DFT results

At the r2SCAN+U level, KFeSi4O10 [P2_12_12, orthorhombic] shows an average volume per atom of 13.5 Å³ per atom.
According to DFT-r2SCAN, BaHfTe3 (barium hafnium telluride) [Cmcm, orthorhombic] has an average volume per atom of 33.9 Å³ per atom.
According to DFT-PBEsol, Sc5Te6Se2 [C2/m, monoclinic] has an average volume per atom of 27.6 Å³ per atom.
According to DFT-r2SCAN, TiNb2Co2NiSi3 [Pnma, orthorhombic] has an average volume per atom of 13.1 Å³ per atom.
According to DFT-r2SCAN, Rb2Mg7Mo12O32 (rubidium magnesium molybdenum oxide) [P3m1, trigonal] has an average volume per atom of 12.0 Å³ per atom.
According to DFT-HSE06, PbCu2S3 (lead copper sulfide) [Cc, monoclinic] has an average volume per atom of 21.1 Å³ per atom.
Measurements on AgGaO2 (Pna21) find a volume of 13.59 Å³/atom (293 K, diffraction). At the DFT-r2SCAN level, AgGaO2 (silver gallium oxide) [P-4m2, tetragonal] shows an average volume per atom of 13.4 Å³ per atom.
According to r2SCAN+rVV10, AgHgTeI [P2_12_12_1, orthorhombic] has an average volume per atom of 33.3 Å³ per atom.
According to DFT-r2SCAN, intermetallic NiPd4Pt8Al [R-3m, rhombohedral] has an average volume per atom of 14.8 Å³ per atom.
According to r2SCAN+rVV10, TaMoS (tantalum molybdenum sulfide) [P4/nmm, tetragonal] has an average volume per atom of 16.5 Å³ per atom.
According to DFT-PBEsol, intermetallic LiCuAl [P3m1, trigonal] has an average volume per atom of 13.0 Å³ per atom.
According to DFT-r2SCAN, Hf2N2IBr [P2_1/m, monoclinic] has an average volume per atom of 23.8 Å³ per atom.
At the r2SCAN+rVV10 level, CaMgB4C4 [P4/nbm, tetragonal] shows an average volume per atom of 9.8 Å³ per atom.
According to DFT-r2SCAN, intermetallic Pd3Au3Zn2Al4 [P-3m1, trigonal] has an average volume per atom of 14.9 Å³ per atom.
At the r2SCAN+rVV10 level, CuPd2WTe4 (copper palladium tungsten telluride) [P-42m, tetragonal] shows an average volume per atom of 26.5 Å³ per atom.
According to DFT-r2SCAN, Lu2Os [I4/mmm] has an average volume per atom of 23.1 Å³ per atom.
At the DFT-PBEsol level, TlCuIn2S4 (thallium copper indium sulfide) [I-42m, tetragonal] shows an average volume per atom of 25.1 Å³ per atom.
According to DFT-r2SCAN, ZrTaVCo3Sn2Bi [Cm, monoclinic] has an average volume per atom of 17.7 Å³ per atom.
At the r2SCAN+rVV10 level, KRh2Sb2 [I4/mmm] shows an average volume per atom of 24.6 Å³ per atom.
At the DFT-r2SCAN level, Zn4GaAl5Se12 (zinc gallium aluminum selenide) [P1, triclinic] shows an average volume per atom of 25.0 Å³ per atom.
According to r2SCAN+U, GeMoO4 [P21/c] has an average volume per atom of 10.4 Å³ per atom.
At the r2SCAN+U level, MoTeO6 [P2/c, monoclinic] shows an average volume per atom of 12.1 Å³ per atom.
At the DFT-r2SCAN level, Y2Ir [Fm-3m] shows an average volume per atom of 26.0 Å³ per atom.
According to DFT-r2SCAN, Rb3InSb2 (rubidium indium antimonide) [Ibam, orthorhombic] has an average volume per atom of 44.0 Å³ per atom.
At the DFT-HSE06 level, Mg11Al6Ti6O32 [C2/m] shows an average volume per atom of 10.3 Å³ per atom.
At the DFT-HSE06 level, Sb2O4(SO4) [P-1, triclinic] shows an average volume per atom of 13.1 Å³ per atom.
Measurements on RuSb2 (Pnnm) find a volume of 21.05 Å³/atom (diffraction). At the DFT-r2SCAN level, RuSb2 [Pa-3] shows an average volume per atom of 22.3 Å³ per atom.
At the DFT-r2SCAN level, CeCoGe2 (cerium cobalt germanide) [Cmcm, orthorhombic] shows an average volume per atom of 18.5 Å³ per atom.
At the r2SCAN+rVV10 level, Li2Al2GeTe6 [C2, monoclinic] shows an average volume per atom of 30.6 Å³ per atom.
In the lab, BP (F-43m) shows a volume of 11.77 Å³/atom (diffraction). According to DFT-HSE06, zinc blende BP [F-43m, cubic] has an average volume per atom of 11.6 Å³ per atom.
At the DFT-r2SCAN level, AgVMoTeO8 [P2/c, monoclinic] shows an average volume per atom of 13.6 Å³ per atom.
At the DFT-r2SCAN level, Mn5Al2B2 (manganese aluminum boride) [Cmce, orthorhombic] shows an average volume per atom of 11.4 Å³ per atom.